Simulation summary

When Rh1 Ru1 Ti2 (Fm-3m) is calculated with DFT-PBEsol, the calculated bandgap is 0.00 eV.

When Sb2S5 (diantimony pentasulfide) (Ama2) is calculated with DD-RSH-CAM with spin-orbit coupling, the calculated bandgap is 2.14 eV.

When N6 Re2 W1 Zr1 (C2) is calculated with DFT-HSE06, the calculated bandgap is 0.46 eV.

When WB6O12 (R-3) is calculated with DFT-HSE06, the calculated bandgap is 4.84 eV.

When Ba1 Ir2 P2 (P3_221) is calculated with DFT-HSE06, the calculated bandgap is 0.47 eV.

We ran r2SCAN+rVV10 on F5 In1 O1 Zn2 (Pmn2_1) and found that its calculated bandgap is 2.77 eV.

Measurements on Cu2CdGeSe4 (I-42m) find a band gap of 1.2 eV (α, stannite type). We ran DFT-HSE06 on tetragonal copper cadmium germanium selenide and found that its calculated bandgap is 0.93 eV.

We ran DFT-HSE06 on CuAl4O8H3 (P-6m2) and found that its calculated bandgap is 4.09 eV.

We ran DFT-r2SCAN on As4 Ca3 Cu2 Mg2 (P-3m1) and found that its calculated bandgap is 0.57 eV.

We ran DFT-HSE06 on Ag2 Mg1 S4 Sn1 (I-42m) and found that its calculated bandgap is 1.64 eV.

We ran DFT-HSE06 on CdInPS (Pmn21) and found that its calculated bandgap is 1.59 eV.

When Ba3ScN3 (C2/m) is calculated with DFT-HSE06, the calculated bandgap is 1.69 eV.

When CuAu-ordered Ga0.5Al0.5N is calculated with DD-r2SCANH with spin-orbit coupling, the calculated bandgap is 4.89 eV.

When TlAuS (C2/m) is calculated with DFT-r2SCAN, the calculated bandgap is 0.85 eV.

When GeTe2S8O18F6 (P-1) is calculated with HSE06+D3, the calculated bandgap is 2.15 eV.

We ran DD-r2SCANH with spin-orbit coupling on C3 N3 Rb1 Ru1 (Fm-3m) and found that its calculated bandgap is 4.75 eV.

We ran DFT-r2SCAN on Cs1 In2 P3 Zn1 (Ama2) and found that its calculated bandgap is 0.88 eV.

We ran DFT-r2SCAN on Ni3CuP8 (P2/m) (no spin) and found that its calculated bandgap is 0.00 eV.

We ran r2SCAN+U on Tl3Ni4InO14 (R-3m) and found that its calculated bandgap is 1.22 eV.

When RuIr2ZnGa2Ge2 (Pnn2) is calculated with DFT-PBEsol, the calculated bandgap is 0.14 eV.

When As1 Cd2 Ga1 S2 (Pmn2_1) is calculated with r2SCAN+rVV10, the calculated bandgap is 1.00 eV.

When Ag1 As4 In1 Si2 (I-4) is calculated with DFT-r2SCAN, the calculated bandgap is 0.52 eV.

We ran DFT-HSE06 on Be4 N2 O3 Si1 (I-4m2) and found that its calculated bandgap is 5.77 eV.

When Ga1 In1 K2 Sn4 (P2_12_12_1) is calculated with DFT-HSE06, the calculated bandgap is 0.94 eV.

When Ag2 I3 Rb1 (Pmn2_1) is calculated with DFT-HSE06, the calculated bandgap is 2.86 eV.

We ran DFT-PBEsol on C3 Cl2 Li6 (C2/m) and found that its calculated bandgap is 1.12 eV.

As measured, As2 Ca2 Cd1 (Cmc21) has a band gap of 1.0 eV (UV/vis absorption). We ran DFT-HSE06 on As2 Ca2 Cd1 (Cmc2_1) and found that its calculated bandgap is 1.55 eV.

When Al1 S4 V1 (I222) is calculated with DFT-HSE06, the calculated bandgap is 1.71 eV.

We ran DFT-HSE06 on Al3 B1 S6 (P2_1/c) and found that its calculated bandgap is 3.80 eV.

We ran DFT-r2SCAN on N5 Ti4 Zn1 (I4/m) and found that its calculated bandgap is 0.00 eV.

We ran DFT-r2SCAN on ScZr3Ru4 (Im-3m) and found that its calculated bandgap is 0.00 eV.

In experiments on GaS (3-layer polytype, R3m), the band gap is 2.53 eV (nanostructure, optical). We ran HSE06+D3 on GaS (R3m) and found that its calculated bandgap is 2.18 eV.